According to HSE06, ordered Sn₀.₅Si₀.₅O₂ (#65) has a calculated Eg of 4.02 eV.
At the PBE level, the (010) surface of cerussite (PbCO3) (Pnma) (5.2 Å film) shows an average nearest-neighbor distance of 1.513 Å, a separation of the film's two opposite outermost atomic planes of 4.601 Å and a shortest interatomic distance d_min of 1.258 Å.
According to PBE+D3(BJ), Ga1 Sb1 Se2 Te1 (#8) has a lattice parameter a of 18.74 Å, a b-axis length of 3.943 Å, a unit-cell edge length c of 6.905 Å, a density of 6.255 g/cm3, an average nearest-neighbor distance of 2.722 Å and a β (conventional cell) of 96.83 deg.
At the PBE level, Ba1 Mn1 O6 Sn1 Sr1 (#156) (remark: doubtful) shows an average electron effective mass of 1.58 mₑ.
According to PBEsol, a Ni substitutional on Ti in Ba1 O6 Sn1 Sr1 Ti1 (#82) (1 out of 4) has a lattice parameter a of 5.641 Å, a unit-cell edge length c of 8.029 Å, a doped-site bond distance d_avg, averaged over the 6 nearest neighbours of 1.919 Å and a volume change per atom of -1.148 %.
At the LDA (VWN) level, Na2 O1 Se1 (#123) (remark: doubtful: the average over energy may be far from the value at the Fermi level itself, and can even change the other way) shows a density of states within about 0.4 eV of the Fermi energy of 0.541 states/eV per atom.
At the PBE level, the (10-10) surface of Ta2NbN3 (P-62c) (13.6 Å film) shows an average nearest-neighbor distance of 2.053 Å, a separation of the film's two opposite outermost atomic planes of 12.59 Å and a shortest interatomic distance d_min of 1.961 Å.
According to PBEsol, orthorhombic NiGe has a density of states within about 0.2 eV of the Fermi energy of 0.295 states/eV per atom.
According to PBE, a neutral C vacancy (next to 3 Ta and 3 Zr) in ZrTa2C3 (P-3m1) (24-atom cell) has a density of states within about 0.4 eV of the Fermi energy of 0.315 states/eV per atom.
At the PBE level, the (110) surface of chalcopyrite CuGaTe₂ (#122) (t_film = 8.6 Å) shows a surface energy per unit area of 0.29 J m-2.
According to MACE-MPA-0 (machine-learned potential), Hg substituting for Al in In2Ga3AlAs6 (P3m1) (1 in 4) has a substitution energy of 1.40 eV.
At the r²SCAN level, pyrite-type CdS₂ shows a lattice parameter a of 6.349 Å. In experiments on CdS2 (Pa-3), a = 6.303 Å (powder).
At the PBEsol level, Ge1 Li2 Zn1 (#216) shows a calculated Eg of 0.00 eV.
At the PW91 level, the (010) surface of ordered W₀.₅Mo₀.₅Ge₀.₅Si₁.₅ (#38) (t_film = 6.9 Å) shows a density of states within about 0.2 eV of the Fermi energy of 0.670 states/eV per atom.
According to rVV10, a freestanding sheet of matlockite-type BiOBr (number of layers: 1) has an E_vac − E_CBM of 5.12 eV.
According to PBE, Hf2 O8 Ti1 V1 (#6) has a lattice parameter a of 6.223 Å, a b-axis length of 3.881 Å and a unit-cell edge length c of 9.236 Å.
At the LDA level, a freestanding sheet of Te4 Ti1 V1 (#10) (number of layers: 1) shows a density of states within about 0.2 eV of the Fermi energy of 0.667 states/eV per atom, a spin polarization around the Fermi energy of 31.57 % and a largest local magnetic moment (spin contribution) of 0.934 Bohr magnetons.
At the r²SCAN level, the (11-20) surface of TaSiC2 (R3m) (6.4 Å film) shows an average nearest-neighbor distance of 1.884 Å, a separation of the film's two opposite outermost atomic planes of 4.866 Å and a shortest interatomic distance d_min of 1.788 Å.
According to r²SCAN, ordered RbO₃I₀.₅Br₀.₅ (#160) has a hole effective mass (harmonic mean over directions) of 1.613 mₑ, an ω_max(Γ) of the simulation cell of 803.2 cm-1 and a formation energy referenced to the R3m phases of RbO₃Br and RbO₃I of 9.835 meV/atom.
At the r²SCAN level, a slab cut parallel to the (11-20) plane of Li1 Pd1 (ca. 10 Å thick) (remark: doubtful) shows a density of states within about 0.2 eV of the Fermi energy of 0.348 states/eV per atom.
At the PBE level, the (11-20) surface of Mg2 N2 Sr1 (#164) (t_film = 3.6 Å) shows an average nearest-neighbor distance of 2.112 Å, a separation of the film's two opposite outermost atomic planes of 1.727 Å and a shortest interatomic distance d_min of 2.012 Å.
According to HSE06@PBE, the (100) surface of InGaPAs (Pmn21) (6.2 Å film) has an ionisation energy of 5.55 eV.
According to PBE, the (110) surface of SnGe (F-43m) (10.8 Å film, hydrogen-capped) has an ionisation energy of 4.49 eV.
At the HSE06@PBE level, ordered InTe₀.₅Se₀.₅ (#160) (remark: doubtful: the gap is so narrow that the bands may be crossed or inverted) shows a calculated minimum vertical band gap of 0.164 eV.